DFT results

Calculations on tetragonal PbHf₂GeO₈ (I4̄2m, tetragonal) with an optimally tuned hybrid (PBE-based, with a spin-orbit correction) yield a calculated lowest direct band gap minus fundamental band gap from the optimally tuned hybrid of 0.12 eV.
Calculations on the (100) facet of orthorhombic ScRu₃Al₂ (Cmmm, orthorhombic) with DFT-r2SCAN yield an adsorption energy of intact N₂ (r²SCAN) of -1.53 eV.
Calculations on monoclinic YB₃O₆ (P2₁/c, monoclinic) with DFT-r2SCAN yield a K_0 of 128 GPa.
With DFT-r2SCAN, we obtain for the (112) surface of TiCuGe (I4/mmm) a work function Φ of 4.7 eV.
With DFT (LDA), we obtain for Ni4Ga3Ge4 (R-3m) a shear modulus of 55 GPa and a modulus of elasticity of 147 GPa.
With r2SCAN+rVV10, we obtain for triclinic ZnIn₁₀Al₈SiP₂₀ (P1, triclinic) a ΔE_f of -0.5 eV/atom.
With DFT-PBEsol, we obtain for monoclinic CoNiSi₂ (P2₁/m, monoclinic) a shear modulus of 83 GPa and a modulus of elasticity of 218 GPa.
With the study of a defect in DD-RSH-CAM (with r2SCAN's lattice and size correction), we obtain for a hydrogen interstitial (Hᵢ) in monoclinic Na₂CdSiO₄ (Pc, monoclinic) an interstitial H donor level below the CBM (DD-RSH-CAM) of 1.34 eV, an E_A − E_VBM of the defect (DD-RSH-CAM) of 5.29 eV, a distance of the deepest charge transition level from the closer band edge, calculated with DD-RSH-CAM of 1.34 eV and a formation energy of interstitial H⁺ with the Fermi level at the valence band maximum (DD-RSH-CAM, H₂ gas reference) of -3.28 eV.
With r2SCAN+rVV10, we obtain for trigonal Zr₂InPbC (P3̄m1, trigonal) a volumetric mass density of 8.39 g/cm^3, an E_coh of 5.69 eV/atom and a total density of states (TDOS) at E_F of 0.362 per eV per atom.
With r2SCAN+rVV10, we obtain for triclinic ordered Rb₀.₅Na₀.₂₅Li₀.₂₅Sr₀.₁₂₅Ca₀.₈₇₅I₃ (P1, triclinic) a shear modulus of 6 GPa and a modulus of elasticity of 16 GPa.
Calculations on monoclinic TiO(OH)₂ (P2₁/c, monoclinic) with DFT-r2SCAN yield a ΔE_f of -2.1 eV/atom.
Measurements on CuAu (P4/mmm) find a volume of 14.39 Å³/atom (diffraction). With DFT-r2SCAN, we obtain for tetragonal CuAu (I4₁/amd, tetragonal) a V/N of 15 Å³ per atom.